First-principles data

At the MACE-MPA-0 (machine-learned potential) level, a neutral nitrogen interstitial defect (N$_{i}$) in hexagonal Ti$_{5}$Ir$_{3}$ (P6$_{3}$/mcm) (32-atom cell, chemical potentials of the pure elements) shows a formation energy of -3.37 eV.

According to DFT-PBEsol, monoclinic TaNbO$_{5}$ (Cm) has an atomic volume of 17.7 Å^3/atom.

At the DFT-PBEsol level, the (100) tetragonal TaCo$_{3}$ surface (I4/mmm) (film 3.6 angstroms in thickness) shows a work function of 4.30 eV.

According to HSEsol, the (0001) surface of HoOF (R-3m) (6.3 Å film) has an E$_{vac}$ − E$_{CBM}$ of 1.55 eV.

At the DFT-r2SCAN level, the (11$\bar{2}$0) trigonal Na$_{2}$Nb$_{2}$Se$_{3}$S surface (P3m1) (film 8.7 angstroms in thickness) shows a calculated E$_{gap}$ of 0.53 eV.

At the DFT-HSE06 level, the (10-10) surface of Y2Pd6Sb3 (P-62m) (6.6 Å film) shows a work function of 4.25 eV.

According to DFT-HSE06, sulfur substituting for selenium (SSe) in tetragonal MgAl$_{2}$Se$_{4}$ (P$\bar{4}$2m) (1 of 16 replaced) has a substitutional energy of -0.32 eV.

According to DFT-HSE06, the (110) cubic TiPdZnAl surface (F$\bar{4}$3m) (film 8.7 angstroms in thickness) has a work function of 4.54 eV.

At the DFT-r2SCAN level, tungsten substituting for tantalum (WTa) in tetragonal Ta$_{4}$CuGa (P4/mcc) (1 of 16 replaced) shows a lattice parameter a of 6.241 Å, a c of 5.005 Å, an average distance from the dopant site to its 5 nearest neighbors of 2.656 Å and a volumetric strain based on volume per atom of -0.634 %.

At the r2SCAN-L level, monoclinic LaYSc$_{2}$O$_{8}$ (Cm) shows an electron band mass of 2.03 m_e.

According to rev-vdW-DF2, rhombohedral Hf$_{2}$CSb (R$\bar{3}$m) (remark: doubtful: it includes the strain energy of another functional's geometry) has a formation energy from the elements of -0.75 eV atom⁻¹.

According to HSE06+D3, strontium substituting for indium (SrIn) (site 2 of 2) in epsilon-InSe (P$\bar{6}$m2) (1 of 16 replaced) has a calculated width of the largest electronic gap close to E$_{F}$ of 0.763 eV, a calculated gap between the highest occupied and lowest unoccupied levels of 0.763 eV, a M$_{tot}$ per cell of 1 μ_B and a largest local magnetic moment (spin contribution) of 0.201 μ_B. As measured, undoped InSe (P-6m2) has a band gap of 1.31 eV (4 K, near-band-edge photoluminescence peak).

At the WC level, As substituting for N (site 1 of 3) in Ba5CrN5 (C2/m) (1 in 20) (remark: doubtful: it includes the strain energy of another functional's geometry) shows a substitutional energy of 0.56 eV.

According to vdW-DF3-opt2, the (100) surface of AgCuIn2S4 (I-42m) (11.3 Å film) has an E$_{vac}$ − E$_{CBM}$ of 5.58 eV.

According to DFT-r2SCAN, the (110) surface of Hf2Zr2TiN5 (I4mm) (6.7 Å film) has an average nearest-neighbor distance ⟨d$_{NN}$⟩ of 2.166 Å, a height difference between the highest and lowest nuclei in the film of 4.782 Å and a min. internuclear distance of 1.994 Å.

At the DFT (LDA) level, orthorhombic UPb$_{2}$ (Cmmm) shows a net magnetic moment μ of 0.86 μ_B/atom.

At the DFT-PBEsol level, beryllium substituting for copper (BeCu) in 3R-LaCuO$_{2}$ (25% Be doping) (remark: doubtful: the moment doesn't fit the electron count, so bands are partly filled on this k-mesh) shows a M$_{tot}$ per cell of 0.762 μ_B and a largest local magnetic moment (spin contribution) of 0.020 μ_B.

According to PET-OMat-S (machine-learned potential), As substituting for Sn (site 4 of 6) in AuCuInSn3 (P3m1) (1 in 18) has a substitutional energy of 0.03 eV.

According to BLYP, the (10-11) surface of hcp Ag (P63/mmc) (8.8 Å film) has a calculated E$_{gap}$ of 0.00 eV. Experiment gives bulk Ag (Fm-3m) a band gap of 0 eV (a metal, no gap).

According to DFT-PBEsol, the (010) surface of W3Mo2 (Fmmm) (6.7 Å film) has a density of electronic states g(E) within roughly 0.2 eV on either side of the Fermi level of 0.884 states/eV per atom.

According to HSE12, an ultrathin sheet of monoclinic V$_{2}$CdBr$_{6}$ (C2/m) (number of layers: 1) (remark: not the ground state) has a net magnetic moment μ of 0.67 μ_B/atom.

According to WC, the (11$\bar{2}$0) trigonal ZrTi$_{2}$Pt$_{3}$Si$_{3}$ surface (P3m1) (film 4.2 angstroms in thickness) has a work function of 3.50 eV.

According to rVV10, rhodium substituting for tungsten (RhW) in 2H-WS$_{2}$ (P6$_{3}$/mmc) (1 of 8 replaced) (remark: doubtful: the moment doesn't fit the electron count, so bands are partly filled on this k-mesh) has a M$_{tot}$ per cell of 0.876 μ_B and a largest local magnetic moment (spin contribution) of 0.278 μ_B.

At the DFT-PBEsol level, Ta2Hf2C3 (C2/m) shows a density of electronic states g(E) within roughly 0.4 eV on either side of the Fermi level of 0.285 states/eV per atom.